Computed values

At the r²SCAN+U level, Cs4NaPu3Br12 (C2/m) shows a magnetisation of 0.25 T and a spin polarisation at Fermi level of 100 %. According to r²SCAN+U, RbSrCrF6 (Imma) has a magnetisation of 0.24 T. At the r²SCAN+rVV10 level, ReBr2Cl3 (P-1) shows a magnetisation of 0.15 T and a spin polarisation at Fermi level of 100 %. According to DFT-r2SCAN, Y5Mg4Ag (P4/mmm) has a magnetisation of 0.010 T and a spin polarisation at Fermi level of -1 %. According to r²SCAN+U+rVV10, C16H20MnN2O18 (P-1) has a magnetisation of 0.11 T. According to DFT-r2SCAN, thallium gadolinium tungsten oxide (TlGdW2O8) (P-3m1) has a magnetisation of 0.34 T. According to DFT-r2SCAN, the Pd-Pt compound Pd3Pt5 (R-3m) has a magnetisation of 0.055 T and a spin polarisation at Fermi level of -7 %. At the DFT-r2SCAN level, the Mn-Co-Ni-Ga compound MnCo2NiGa4 (R-3m) shows a magnetisation of 0.66 T and a spin polarisation at Fermi level of 4 %. At the r²SCAN+rVV10 level, EuBi3O4Br4 (P4mm) shows a magnetisation of 0.28 T and a spin polarisation at Fermi level of 94 %. According to DFT-r2SCAN, Sc4Co (I41/amd) has a magnetisation of 0.092 T and a spin polarisation at Fermi level of 21 %. According to r²SCAN+U, CaNi2O(PO4)2 (Pnma) has a magnetisation of 0.15 T and a spin polarisation at Fermi level of 100 %. According to DFT-r2SCAN, Hf2V3W (R-3m) has a magnetisation of 0.035 T and a spin polarisation at Fermi level of -4 %. According to DFT-r2SCAN, Cs2LiFe(CN)6 (Fm-3m) has a magnetisation of 0.040 T. At the DFT-r2SCAN level, Y2CrZnAs2O2 (P-4m2) shows a magnetisation of 0.34 T and a spin polarisation at Fermi level of 100 %. According to DFT-r2SCAN, the Sc-Cu-Al compound Sc2CuAl (Amm2) has a magnetisation of 0.083 T and a spin polarisation at Fermi level of 26 %. According to r²SCAN+U, CuSeO4 (C222_1) has a magnetisation of 0.14 T. At the r²SCAN+rVV10 level, the Y-Bi compound Y2Bi (Pnma) shows a magnetisation of 0.14 T and a spin polarisation at Fermi level of 51 %. As measured, Sr3Cr2O8 (monoclinic, orbitally ordered, C2/c) has a saturation moment per atom of 0.1515 μB (single crystal, in a saturating field, 1.5 K, pulsed high-field magnetisation). At the r²SCAN+U level, Sr3Cr2O8 (P-1) shows a magnetisation of 0.13 T. According to DFT-r2SCAN, Zr3NbV8 (R3m) has a magnetisation of 0.17 T and a spin polarisation at Fermi level of -10 %. According to r²SCAN+rVV10, rubidium barium plutonium chloride (RbBaPuCl6) (P-31c) has a magnetisation of 0.18 T. At the DFT-r2SCAN level, Na4Y3MnS8 (R-3m) shows a magnetisation of 0.13 T and a spin polarisation at Fermi level of 100 %. At the DFT-r2SCAN level, the Mn-Fe-Co compound MnFeCo2 (P4/mmm) shows a magnetisation of 2.33 T and a spin polarisation at Fermi level of -20 %. According to r²SCAN+U, magnesium zinc vanadium oxide (MgZnV2O6) (Cm) has a magnetisation of 0.18 T. According to DFT-r2SCAN, the Mn-Cu-Au compound Mn2CuAu6 (P4_2/mnm) has a magnetisation of 0.69 T and a spin polarisation at Fermi level of -3 %. According to DFT-r2SCAN, Ce2HfGeN5 (Cmc21) has a magnetisation of 0.080 T and a spin polarisation at Fermi level of 87 %. According to DFT-r2SCAN, the Ni-Pd compound Ni5Pd (Pmmn) has a magnetisation of 0.72 T and a spin polarisation at Fermi level of -79 %. At the r²SCAN+U level, lithium scandium vanadium fluoride (LiScVF6) (P4_2nm) shows a magnetisation of 0.33 T. At the DFT-r2SCAN level, Rb2Tl3OsO6 (C2/m) shows a magnetisation of 0.052 T and a spin polarisation at Fermi level of 100 %. According to r²SCAN+rVV10, Ba6As2PO (P2_1/c) has a magnetisation of 0.034 T and a spin polarisation at Fermi level of 94 %. According to r²SCAN+U+rVV10, C18H30Ni2O24Zn (C2) has a magnetisation of 0.071 T. At the DFT-r2SCAN level, the Cr-Fe-Pt compound CrFePt2 (I-4m2) shows a magnetisation of 0.044 T and a spin polarisation at Fermi level of -59 %. At the DFT-r2SCAN level, lanthanum indium germanide (La2InGe) (P2_1/m) shows a magnetisation of 0.098 T and a spin polarisation at Fermi level of 37 %.